| formula | space group | case | method | mean atomic volume [Å3/atom] | measured |
|---|---|---|---|---|---|
| CaTiO₃ | R3̄, #148 | - | DFT (PBEsol) | 12.0 | CaTiO3 (Pnma): volume = 11.17 Å³/atom (diffraction) |
| ZnTlGaO₄ | R3m, #160 | at 3 GPa | PET-MAD-S 1.6 (machine-learned potential) | 12.0 | - |
| K2MgF4 | I4/mmm | - | DFT (PBEsol) | 14.7 | - |
| BiSb₃Se₄Te₂ | Pm, #6 | - | MACE-MPA-0+D3(BJ) (machine-learned potential) | 28.5 | - |